Computed values

rock-salt silver chloride, uniaxial [111] strain of -0.8% / mTASK / calculated band gap 2.64 eV; vs experiment: unstrained AgCl (face-centred cubic, Fm-3m): band gap 3.3 eV
LaYZnGa [No. 44] / HISS+SOC / calculated band gap 0.00 eV
ordered Cd0.5Hg0.25Zn0.25Te [No. 115] / PBE0@PBE / calculated band gap 1.86 eV
ordered In0.2Ga0.8P0.6Sb0.4 [No. 160], fixed InGa4As3Sb2 cell / HSE06 / calculated band gap 0.00 eV
Sc5YN6 [P-3m1] / HSE06 / calculated band gap 0.89 eV
Ga4AlN5 [I-4m2] / HSE06 / calculated band gap 3.41 eV; vs experiment: Al0.2Ga0.8N (alloy, P63mc): optical gap 3.88 eV (film, 298 K, n-type, on sapphire, transmission cut-off near 320 nm, optical transmission)
Se [C2221] / r²SCAN+D3(BJ) / calculated band gap 1.55 eV; vs experiment: Se (hexagonal tellurium structure): band gap 1.8 eV (298 K)
LaYSc2Au4In4 [C2/m] / HSE06 / calculated band gap 0.00 eV
Sc4TiO8 [No. 12], under biaxial strain of +0.75% in the (010) plane / DD-r²SCANH / calculated band gap 5.23 eV
MoMnFeAl [No. 99], under biaxial strain of +3.6% in the (100) plane / HSEsol / calculated band gap 0.00 eV
AlPt [P4/mmm] / r²SCAN-L / calculated band gap 0.00 eV; vs experiment: AlPt (P213): band gap 0 eV (a metal, no gap)
Ba2LuAsO6 [No. 225] / DD-r²SCANH / calculated band gap 5.83 eV
Ta5ZrC3 [No. 156] / r²SCAN-L / calculated band gap 0.00 eV
OsHBr6 [No. 12] / HSE06+D3(BJ) / calculated band gap 1.25 eV
Sc2RhNi [No. 123] / HISS / calculated band gap 0.00 eV
ordered TiPtGe0.25Si0.75 [No. 121] / r²SCAN50 / calculated band gap 3.59 eV
Mg2RuGa3 [No. 166], under biaxial strain of -2% in the (0001) plane / HSE06 / calculated band gap 0.00 eV
HfPtNi2 [P4/mmm] / r2SCAN / calculated band gap 0.00 eV
Zr3SeS5 [R3], -1% biaxial strain in the (0001) plane / DD-RSH-CAM / calculated band gap 1.70 eV
rubidium hexachlorotitanate [No. 164] / PBEsol / calculated band gap 2.14 eV
ordered Si1.5Ge0.5C3 [No. 8] / HSE06 / calculated band gap 1.48 eV
ordered Sn0.75Ge0.25Se [No. 6] / rev-vdW-DF2 / calculated band gap 0.57 eV
PdAuIn2 [No. 225], fixed PdNiIn2 cell / SCAN / calculated band gap 0.00 eV
delafossite copper gallium oxide / LDA / calculated band gap 0.95 eV; vs experiment: band gap 2.55 eV (powder, optical absorption)
ordered Mg0.4Hg0.2Zn0.4Se [No. 119] / HISS+SOC / calculated band gap 2.15 eV
TiIrGa5 [No. 123] / BEEF-vdW / calculated band gap 0.00 eV
InSb2O4Br [No. 123] / r²SCANh / calculated band gap 1.93 eV
ZnIn3PTe2Se2 [P1] / r²SCAN+rVV10+SOC / calculated band gap 1.06 eV
Ba2AuO2Cl [No. 166], under biaxial strain of +1% in the (11-20) plane / DSH+SOC / calculated band gap 5.00 eV
rhombohedral bismuth telluride [No. 166], uniaxial [11-20] strain of +3% / RS-DDH / calculated band gap 0.48 eV; vs experiment: unstrained Bi2Te3 (rhombohedral tetradymite, R-3m): band gap 0.15 eV (spectroscopy)
Sc3PtNi2 [No. 123] / vdW-DF3-opt2 / calculated band gap 0.00 eV
Cd5MgS4Te2 [P3m1] / PBEsol / calculated band gap 0.00 eV